Crystal; Symmetry; Theory; Volume [Å³/atom]; experiment
rhabdophane-type SmPO₄; P6₄22; r2SCAN; 15.0; SmPO4 (P21/c): volume = 11.85 Å³/atom (diffraction)
monoclinic BaF₄; P2₁/m; r2SCAN; 14.1; -
orthorhombic Gd₇YO₁₂; I2₁2₁2₁; r2SCAN; 15.7; -
trigonal Ba₂CoPtO₆; P3̄m1; r2SCAN+U; 14.2; -